With PET-OMat-S (machine-learned potential), we obtain for PdAs2O6 (space group P-31m) a V/N of 11 A^3/atom.
Calculations on SeS2 (space group C2) with PET-MAD-S 1.6+D3(BJ) (machine-learned potential) (remark: doubtful: it relaxed to a cell whose proportions differ from the given one's by over 8%) yield a V/N of 26 A^3/atom.
With GGA-PBE, we obtain for BaSrTiSnO6 (space group P4/nmm) (remark: doubtful: the cells may differ in a second way, such as a distortion that only some of them made, so their differences needn't come from the stated change) a V/N of 13 A^3/atom.
Calculations on K2SnGeCl6 (space group P4/mmm) (P = 6 GPa) with PET-OMAD-S (machine-learned potential) yield a V/N of 26 A^3/atom.
Calculations on ordered HgS0.5Te0.5 (space group P-4m2) (ε_biax = +0.5% in the (001) plane) with GGA-PBEsol yield a V/N of 30 A^3/atom.
With MACE-MPA-0 (machine-learned potential), we obtain for ordered In0.5Ga0.5N (space group Cm) a V/N of 14 A^3/atom.
With GGA-PBEsol, we obtain for the potassium copper niobium nitride KCuNbN2 (space group P-4m2) a V/N of 17 A^3/atom.
Calculations on ordered Si0.5Sn0.5 (space group Pm-3m) with MACE-MPA-0 (machine-learned potential) yield a V/N of 21 A^3/atom.
As measured, NiSi2 (Fm-3m) has a volume of 13.17 Å³/atom (diffraction). Calculations on the nickel silicide NiSi2 (space group Fm-3m) with LDA yield a V/N of 13 A^3/atom.
With LDA, we obtain for AgCu5Sn2 intermetallic (space group Pm) (under uniaxial strain of +0.8% in the [001] direction) a V/N of 14 A^3/atom.
As measured, unstrained GaN (P63mc) has a volume of 11.52 Å³/atom (diffraction). Calculations on zinc blende GaN (space group F-43m) (ε_biax = +1% in the (110) plane) with Stillinger-Weber (force field) yield a V/N of 12 A^3/atom.
Calculations on the barium iron telluride Ba2FeTe3 (space group P-6) with PET-OMat-S (machine-learned potential) yield a V/N of 50 A^3/atom.
With MS2, we obtain for CoCuSn2 intermetallic (space group P-3m1) (ε_biax = -2.4% in the (11-20) plane) a V/N of 17 A^3/atom.
Calculations on the hafnium niobium carbide Hf2Nb3C5 (space group R-3m) with r²SCAN yield a V/N of 12 A^3/atom.
Calculations on the scandium tantalum oxide ScTaO4 (space group P-4m2) with GGA-PBEsol yield a V/N of 10 A^3/atom.
Calculations on RbAsF6 (space group R-3) with MACE-MPA-0 (machine-learned potential) yield a V/N of 18 A^3/atom.
Calculations on CuIn2PS2 (space group I-4m2) (at 3 GPa) with GGA-PBEsol yield a V/N of 21 A^3/atom.
With MACE-MPA-0+D3(BJ) (machine-learned potential), we obtain for the magnesium lanthanum oxide MgLa2O4 (space group I4/mmm) a V/N of 13 A^3/atom.
Calculations on the bismuth ruthenium iron oxide Bi2RuFeO6 (space group R3) (ε_biax = -2% in the (0001) plane) with GGA-PBEsol yield a V/N of 12 A^3/atom.
Calculations on TaNb3O8 (space group Cmmm) (+0.5% uniaxial strain along [001]) with SevenNet-0 (machine-learned potential) yield a V/N of 12 A^3/atom.
With GFN1-xTB (tight binding), we obtain for SnSi2Ge3 (space group Cm) (ordered Cm structure with 50% unlike-atom pairs) a V/N of 24 A^3/atom.
Calculations on Cu2Co3Ni3 intermetallic (space group P-4m2) with GGA-PBE yield a V/N of 11 A^3/atom.
With GGA-PBE, we obtain for ScAlTe2H2 (space group Pmm2) (at 4 GPa) a V/N of 17 A^3/atom.
With optB86b-vdW, we obtain for the silver tungsten oxide AgWO3 (space group Pm-3m) a V/N of 12 A^3/atom.
With LDA, we obtain for the bismuth indium nitride Bi3InN4 (space group Pm-3m) a V/N of 15 A^3/atom.
With r²SCAN, we obtain for the gold bismuth sulfide AuBiS2 (space group P-6m2) a V/N of 28 A^3/atom.
Calculations on ordered Hf0.5Ti0.5Si (space group Pmn21) (under uniaxial strain of +1% in the [100] direction) with GGA-PBEsol yield a V/N of 16 A^3/atom.
With GGA-PBE, we obtain for ScSbSe3 (space group Immm) (at 4 GPa) a V/N of 23 A^3/atom.
Experiment gives unstrained ZnTe (F-43m) a volume of 28.08 Å³/atom (diffraction). Calculations on ZnTe (space group F-43m) (+0.5% biaxial strain in the (001) plane) with r2SCAN+D3(BJ) yield a V/N of 28 A^3/atom.
Calculations on 1H-CaAlSi (space group P-6m2) (+1.5% biaxial strain in the (0001) plane) with PBE+rVV10L yield a V/N of 23 A^3/atom.
As measured, SnO2 (P42/mnm) has a volume of 11.92 Å³/atom (diffraction). Calculations on fluorite-type SnO2 (space group Fm-3m) with LDA yield a V/N of 11 A^3/atom.
Calculations on TaSiC2 (space group P3m1) (ε_biax = -1.5% in the (0001) plane) with PET-OMat-S (machine-learned potential) yield a V/N of 12 A^3/atom.